First-principles data

We ran GGA-PBEsol on a two-dimensional (2D) nanosheet of ordered Mo0.5W0.5Te2 and found that its calculated energy gap is 1.2 eV.
When ordered Hg0.375Zn0.625S (#6) is calculated with DFT-LDA, the direction-averaged hole mass m_h (harmonic mean) is 0.268 m₀.
When Fe2CoPd (P4/mmm) is calculated with PET-OMat-S (machine-learned potential), the Voigt–Reuss–Hill shear modulus is 55.86 GPa, the Young's modulus E in the Hill approximation is 148.7 GPa, the elastic stiffness constant C11 is 188.3 GPa, the elastic stiffness constant C12 is 93.87 GPa, the elastic stiffness constant C13 is 152.5 GPa and the elastic stiffness constant C33 is 218.4 GPa.
We ran DFT-LDA on Pt2Ge (P63/mmc) (at 4.5 GPa) and found that its density of states within about 0.2 eV of the Fermi energy is 0.493 states/eV per atom.
When ordered Hf0.5Zr0.5S2 (#115) is calculated with rev-vdW-DF2, the calculated E_g (direct) is 0.824 eV.
When Ag1 Si2 Zr1 (#129) ([110]–[001] shear strain: +1.8%) is calculated with GGA-PBEsol, the density of states within about 0.2 eV of the Fermi energy is 0.406 states/eV per atom, the total energy per atom referenced to zero strain is 1.442 meV/atom and the τ_shear is 1.552 GPa.
When cadmium chloride (#166) (biaxially strained by +2% in the (0001) plane) is calculated with MACE-MPA-0+D3(BJ) (machine-learned potential), the volume per atom is 25 Å3/atom. In experiments on unstrained CdCl2 (R-3m), the volume is 24.94 Å³/atom (diffraction).
When Co1 Cr1 F7 Li2 (#12) is calculated with r²SCAN, the net magnetization is 0.3 μB per atom.
When Cd6Hg2S3Se5 (R3m) is calculated with GGA-PBE (remark: doubtful), the density of states within about 0.4 eV of the Fermi energy is 0.214 states/eV per atom.
We ran HSE on Hf3 O8 Sn1 (#10) (3 GPa) and found that its calculated E_g (direct) is 4.715 eV.
We ran GGA-PBEsol on Co2 Pt1 Si6 (#71) (biaxially strained by -2.25% in the (100) plane) and found that its cell length a is 3.898 Å, its b-axis length is 5.468 Å, its unit cell dimension c is 11.17 Å, its D_calc is 6.718 g/cm³, its average nearest-neighbor distance is 2.293 Å and its shortest center-to-vertex distance in the Si coordination polyhedron is 2.269 Å.
We ran HSE03 on a two-dimensional (2D) nanosheet of lead selenide and found that its conduction band minimum below the vacuum level is 3.0 eV.
When Bi1 Ga3 Ge1 Te7 (#156) (constrained to the GeBiSb3Te7 lattice) is calculated with rVV10, the density of states within about 0.4 eV of the Fermi energy is 0.508 states/eV per atom.
We ran HSE06@PBE on ordered Ga0.75Al0.25As (#156) and found that its calculated energy gap is 1.4 eV. When Ga0.75Al0.25As (alloy, F-43m) is measured, the band gap is 1.81 eV (film, 300 K, direct, reflectivity).
We ran PET-MAD-S 1.6 (machine-learned potential) on rocksalt vanadium carbide (#225) (20 GPa) and found that its volume per atom is 8 Å3/atom. Experimentally, VC (Fm-3m) at ambient pressure has a volume of 9.14 Å³/atom (diffraction).
We ran PET-OMAD-S (machine-learned potential) on Pd5PtGe3 (Amm2) (-1.5% biaxial strain in the (001) plane) and found that its total energy per atom referenced to zero strain is 2.807 meV/atom and its mean in-plane normal stress in the tension-positive convention is -2.006 GPa.